NbFe6Ge6 [P6/mmm] by DFT (r2SCAN) -> atomic volume 13.6 Å³/atom [lab value: volume 13.40 Å³/atom (diffraction)]
CaBi$_2$ (0 1 0) surface [Cmcm] by DFT (r2SCAN) -> electron work function 3.52 eV
Bi4Te5S [Cm], (20-1) surface by r2SCAN+D4 -> surface energy σ 0.36 J/m^2
Cd6FeO8 [I4/mmm] by DFT (r2SCAN) -> formation energy -1.26 eV atom⁻¹
Pb2SeS [R-3m] by r2SCAN+rVV10 -> maximum directional lattice thermal conductivity at room temperature from the Boltzmann transport equation with r2SCAN 1.42 W m-1 K-1
ditellurium pentoxide [P2$_1$] by DFT (r2SCAN) -> maximum directional lattice thermal conductivity at room temperature from the Boltzmann transport equation with r2SCAN 9.05 W m-1 K-1, r2SCAN gain in phonon thermal conductivity at room temperature with all elements monoisotopic 1.12 %
copper germanium telluride [Imm2] by DFT (r2SCAN) -> bulk elastic modulus 55 GPa
NaBa4Al2B8O18Br3 [P42nm] by r2SCAN0 -> high-frequency dielectric constant 2.76, lowest zone-centre optical mode frequency 13 cm⁻¹, highest phonon frequency at Γ with the non-analytical term correction 1488 cm⁻¹
Mg3WN4 [Pmn21] by evGW0 -> calculated electronic band gap 5.40 eV
CoPdSb2 [P-3m1] by r2SCAN+rVV10 -> bulk elastic modulus 125 GPa
Ag$_2$BeSiTe$_4$ [I$\bar{4}$], temperature: 300 by Boltzmann equation in PET-OMat, on a structure that the potential relaxed and DFT didn't -> average phonon thermal conductivity at room temperature from Boltzmann transport with an ML potential 1.42 W m-1 K-1, highest principal lattice thermal conductivity at room temperature from the Peierls–Boltzmann equation with a machine-learned force field 1.46 W m-1 K-1, Boltzmann-transport lattice thermal conductivity κ$_l$ along the poorest-conducting direction at room temperature from a machine-learned force field 1.33 W m-1 K-1, κ$_L$,max/κ$_L$,min at room temperature (MLIP, BTE) 1.09, mean lattice contribution to the thermal conductivity at room temperature with all elements monoisotopic (Boltzmann equation, machine-learnt potential) 1.43 W m-1 K-1, average phonon linewidth as a percentage of frequency at room temperature from a BTE calculation with a machine learning potential (MLP) 3.10 %
CsTe2O6 [R-3m], (10-11) surface by DFT (r2SCAN) -> IP 5.19 eV